{"formula": "Eu2Ge5N8", "sg": "Pmn21", "xc": "PBE+U", "net spin moment [μB per atom]": 0.93}
{"formula": "MgGeN2 (magnesium germanium nitride)", "sg": "R3m", "xc": "DFT-LDA", "hole effective mass (harmonic mean over directions) [mₑ]": 0.448, "Voigt–Reuss–Hill shear modulus [GPa]": 77.40, "E_VRH [GPa]": 196.8, "elastic tensor component C11 [GPa]": 275.5, "elastic tensor component C12 [GPa]": 92.92, "elastic tensor component C13 [GPa]": 58.24}
{"formula": "face-centered cubic elemental thallium", "xc": "SCAN", "average volume per atom [Å^3/atom]": 29.2, "experimental value": "Tl (P63/mmc): volume = 28.04 Å³/atom (5 K, diffraction)"}
{"formula": "InScN2", "sg": "P4/mmm", "xc": "LAK", "remark": "doubtful", "hole effective mass (harmonic mean over directions) [mₑ]": 0.560}
{"formula": "Co4NbTi", "sg": "F-43m", "case": "+1.5% biaxial (001) strain at constant perpendicular cell length", "xc": "GGA-PBE", "⟨dNN⟩ [angstrom]": 2.506, "minimum distance from Nb to its nearest neighbors [angstrom]": 2.782, "largest Nb–ligand distance in the first coordination shell [angstrom]": 2.925}
{"formula": "Ga3As2Sb", "sg": "Imm2", "case": "ε_biax = -1.5% in the (001) plane", "xc": "GGA-PBEsol", "average volume per atom [Å^3/atom]": 24.1}
{"formula": "ScTaO4 (scandium orthotantalate)", "sg": "P-1", "case": "uniaxial [100] strain of +1.5%", "xc": "GGA-PBEsol", "cell parameter a [angstrom]": 5.050, "b-axis lattice constant [angstrom]": 5.087, "unit-cell edge length c [angstrom]": 5.181, "crystallographic density Dx [g/cm^3]": 7.357, "⟨dNN⟩ [angstrom]": 1.988, "minimum distance from Sc to its nearest neighbors [angstrom]": 2.073}
{"formula": "GaIn4P5", "sg": "Imm2", "case": "uniaxial [001] strain of -1.2%", "xc": "GGA-PBEsol", "calculated lowest direct bandgap [eV]": 0.726, "experimental value": "unstrained Ga0.2In0.8P (alloy, F-43m): band gap = 1.54 eV (single crystal, 300 K, direct, absorption)"}
{"formula": "HfSi2O6", "sg": "C222", "case": "[100]–[001] shear strain: +1.2%", "xc": "HSE06@PBE", "calculated energy gap [eV]": 6.70}
{"formula": "SbCl3", "case": "sheet", "xc": "DFT-LDA", "ionization energy [eV]": 7.30}
{"formula": "Al2GaScO6", "sg": "R3", "case": "R3 configuration, 75% heteroatomic pairs", "xc": "SevenNet-l3i5 (machine-learned potential)", "energy relative to the R3 ordering with 100% unlike pairs [meV/atom]": 11.44}
{"formula": "AgK2Cl3", "sg": "P-3m1", "xc": "PBE0", "calculated lowest direct bandgap [eV]": 4.648}